Computed values

* ZnGeP2 [Pna21]: mTASK calculated band gap 1.86 eV [observed: ZnGeP2 (I-42d): band gap = 2.0 eV (single crystal, absorption edge and electroreflectance)]